Computed values

hafnium nitride iodide (HfNI) (R3̄m, #166) by PBE+D3(BJ) => calculated density 8.725 g/cm^3, average nearest-neighbor distance 2.441 Å, lattice parameter along the a axis 3.674 Å, c lattice constant 31.20 Å, average of the 6 shortest interatomic distances from the I site 3.199 Å [lab value: a = 3.689, c = 31.329 Å (single crystal, single-crystal X-ray diffraction)]
Ta₂AuPd (Pmmm, #47) by GGA-PBE => calculated density 16.29 g/cm^3, average nearest-neighbor distance 2.816 Å, lattice parameter along the a axis 2.849 Å, cell parameter along the b axis 4.190 Å, c lattice constant 5.681 Å, average of the 12 shortest interatomic distances from the Pd site 2.877 Å
ScCuF₄ (R3̄m, #166) by GGA-PBE => calculated density 4.172 g/cm^3, average nearest-neighbor distance 2.146 Å, lattice parameter along the a axis 3.733 Å, c lattice constant 18.26 Å, average of the 8 shortest interatomic distances from the Cu site 2.428 Å
YHg (Pm3̄m, #221) by GGA-PBEsol => calculated density 9.753 g/cm^3, average nearest-neighbor distance 3.175 Å, lattice parameter along the a axis 3.667 Å, average of the 8 shortest interatomic distances from the Hg site 3.175 Å [lab value: a = 3.677 Å (CsCl type)]
Zr₄Al₂CN (P3̄m1, #164) by GGA-PBEsol => calculated density 5.578 g/cm^3, average nearest-neighbor distance 2.444 Å, lattice parameter along the a axis 3.264 Å, c lattice constant 14.35 Å, average of the 3 shortest interatomic distances from the Zr site 2.262 Å
ScPb₂BiO₆ (Amm2, #38) by r²SCAN => calculated density 8.645 g/cm^3, average nearest-neighbor distance 2.128 Å, lattice parameter along the a axis 8.297 Å, cell parameter along the b axis 5.921 Å, c lattice constant 5.977 Å, average of the 4 shortest interatomic distances from the Bi site 2.068 Å
MnFe₂Pt (P3m1, #156) by GGA-PBE => calculated density 11.73 g/cm^3
indium(III) nitride (InN) by LDA => calculated density 7.080 g/cm^3, average nearest-neighbor distance 2.139 Å, lattice parameter along the a axis 3.508 Å, c lattice constant 5.670 Å, average of the 4 shortest interatomic distances from the In site 2.141 Å [lab value: density 6.88 g/cm³ (hexagonal, 298 K), a = 3.533, c = 5.693 Å (hexagonal)]
rammelsbergite (nickel diarsenide) by GGA-PBE => calculated density 6.910 g/cm^3, average nearest-neighbor distance 2.366 Å, lattice parameter along the a axis 4.794 Å, cell parameter along the b axis 5.831 Å, c lattice constant 3.585 Å, average of the 6 shortest interatomic distances from the Ni site 2.393 Å [lab value: density 7.1 g/cm³ (rammelsbergite), a = 4.79 Å (oP6, on the paper's own axes)]
Pb5C3Ge2 (Imm2) by GGA-PBE => calculated density 8.360 g/cm^3, average nearest-neighbor distance 2.412 Å, lattice parameter along the a axis 3.997 Å, cell parameter along the b axis 20.98 Å, c lattice constant 5.767 Å, mean first-shell distance ⟨R⟩ for the Pb site 2.373 Å
InGaSbAs (R3m) by GGA-PBEsol => calculated density 5.541 g/cm^3, average nearest-neighbor distance 2.608 Å, lattice parameter along the a axis 4.306 Å, c lattice constant 21.34 Å, average of the 4 shortest interatomic distances from the Sb site 2.716 Å
TiMoSi (P3m1, #156) by GGA-PBEsol => calculated density 6.123 g/cm^3, average nearest-neighbor distance 2.533 Å, lattice parameter along the a axis 3.095 Å, c lattice constant 5.618 Å, average of the 6 shortest interatomic distances from the Si site 2.555 Å
PbBi2ZrO6 (R32) by GGA-PBEsol => calculated density 8.280 g/cm^3, average nearest-neighbor distance 2.146 Å, lattice parameter along the a axis 6.131 Å, c lattice constant 15.01 Å, average of the 6 shortest interatomic distances from the Bi site 2.353 Å
SrTiZn₄Sb₄ (P2/m, #10) by GGA-PBEsol => calculated density 6.590 g/cm^3, average nearest-neighbor distance 2.765 Å, lattice parameter along the a axis 6.658 Å, cell parameter along the b axis 4.781 Å, c lattice constant 7.001 Å, conventional unit cell angle β 91.77 °
hcp Pt (P63/mmc) by GGA-PBEsol => calculated density 21.43 g/cm^3, average nearest-neighbor distance 2.728 Å, lattice parameter along the a axis 2.728 Å, c lattice constant 4.692 Å, shortest distance between platinum and a neighbouring atom 2.728 Å [lab value: Pt (Fm-3m): density 21.45 g/cm³ (pure)]
Lu₂NbVO₈ (I4̄, #82) by GGA-PBEsol => calculated density 7.484 g/cm^3, average nearest-neighbor distance 1.875 Å, lattice parameter along the a axis 5.047 Å, c lattice constant 10.83 Å, average of the 8 shortest interatomic distances from the Lu site 2.307 Å
Pb₂SnZr₃O₉ (P3̄m1, #164) by r²SCAN => calculated density 7.263 g/cm^3, average nearest-neighbor distance 2.189 Å, lattice parameter along the a axis 5.889 Å, c lattice constant 7.238 Å, average of the 6 shortest interatomic distances from the Zr site 2.089 Å
Ba2ScSbO6 (P4/mmm) by GGA-PBEsol => calculated density 6.455 g/cm^3, average nearest-neighbor distance 2.164 Å, lattice parameter along the a axis 4.105 Å, c lattice constant 8.205 Å, average of the 6 shortest interatomic distances from the Sc site 2.092 Å [lab value: Ba2ScSbO6 (tetragonal): density 6.54 g/cm³]
HgZn₃S₄ (P3m1, #156) by GGA-PBEsol => calculated density 5.287 g/cm^3, average nearest-neighbor distance 2.340 Å, lattice parameter along the a axis 3.859 Å, c lattice constant 12.79 Å, average of the 4 shortest interatomic distances from the Hg site 2.498 Å
CsSnI2Br (Imma), C2/m order by GGA-PBEsol => calculated density 4.477 g/cm^3, average nearest-neighbor distance 3.221 Å, lattice parameter along the a axis 8.419 Å, cell parameter along the b axis 12.29 Å, c lattice constant 8.395 Å
Pb₂SnTiO₆ (P4mm, #99) by GGA-PBEsol => calculated density 8.540 g/cm^3, average nearest-neighbor distance 2.047 Å, lattice parameter along the a axis 5.614 Å, c lattice constant 4.176 Å, shortest distance between lead and a neighbouring atom 2.536 Å
MgCdZn₂O₄ (P4mm, #99) by rev-vdW-DF2 => calculated density 5.906 g/cm^3, average nearest-neighbor distance 2.063 Å, lattice parameter along the a axis 3.925 Å, c lattice constant 6.050 Å, average of the 4 shortest interatomic distances from the Zn site 1.969 Å
wurtzite aluminium antimonide by GGA-PBEsol => calculated density 4.242 g/cm^3, average nearest-neighbor distance 2.662 Å, lattice parameter along the a axis 4.338 Å, c lattice constant 7.145 Å, average of the 4 shortest interatomic distances from the Sb site 2.664 Å [lab value: AlSb (F-43m): density 4218 kg/m³ (298 K)]
HgZnS₂ (R3m, #160) by GGA-PBE => calculated density 5.859 g/cm^3, average nearest-neighbor distance 2.416 Å, lattice parameter along the a axis 4.026 Å, c lattice constant 20.00 Å, average of the 4 shortest interatomic distances from the S site 2.482 Å
iridium monosilicide (IrSi) (Pm3̄m, #221) by GGA-PBEsol => calculated density 13.88 g/cm^3, average nearest-neighbor distance 2.577 Å, lattice parameter along the a axis 2.976 Å, average of the 8 shortest interatomic distances from the Ir site 2.577 Å [lab value: IrSi (Pnma): density 13.1 g/cm³]
Cs₂CaH₂Cl₂ (P4/mmm, #123) by r2SCAN+D3(BJ) => calculated density 2.902 g/cm^3, average nearest-neighbor distance 2.755 Å, lattice parameter along the a axis 4.760 Å, c lattice constant 9.567 Å, average of the 8 shortest interatomic distances from the Cs site 3.366 Å
SrSc₂HfO₆ (R32, #155) by GGA-PBEsol => calculated density 6.018 g/cm^3, average nearest-neighbor distance 2.036 Å, lattice parameter along the a axis 5.616 Å, c lattice constant 13.70 Å, average of the 6 shortest interatomic distances from the Sc site 2.089 Å
titanium mononitride (TiN) by LDA => calculated density 5.641 g/cm^3, average nearest-neighbor distance 2.088 Å, lattice parameter along the a axis 4.176 Å, average of the 6 shortest interatomic distances from the Ti site 2.088 Å [lab value: density 5.4 g/cm³ (cubic (fcc)), a = 4.235 Å (NaCl type)]
SnSi₅ (P3̄m1, #164) by GGA-PBEsol => calculated density 3.243 g/cm^3, average nearest-neighbor distance 2.391 Å, lattice parameter along the a axis 3.946 Å, c lattice constant 19.68 Å, average of the 4 shortest interatomic distances from the Sn site 2.528 Å
HfSiN₂O (Cm, #8) by GGA-PBE => calculated density 5.721 g/cm^3, average nearest-neighbor distance 1.789 Å, lattice parameter along the a axis 5.535 Å, cell parameter along the b axis 9.901 Å, c lattice constant 5.385 Å, conventional unit cell angle β 99.65 °
B2 MgSc (Pm3̄m, #221), +1.6% uniaxial deformation along [110] by r²SCAN => calculated density 2.450 g/cm^3, average nearest-neighbor distance 3.113 Å, smallest first-neighbour distance of scandium 3.113 Å, largest Sc–ligand distance in the first coordination shell 3.136 Å, average Poisson strain -0.370 %
ZrMoN₂ (P4/mmm, #123) by GGA-PBEsol => calculated density 8.265 g/cm^3, average nearest-neighbor distance 2.208 Å, lattice parameter along the a axis 3.122 Å, c lattice constant 4.436 Å, average of the 6 shortest interatomic distances from the Mo site 2.211 Å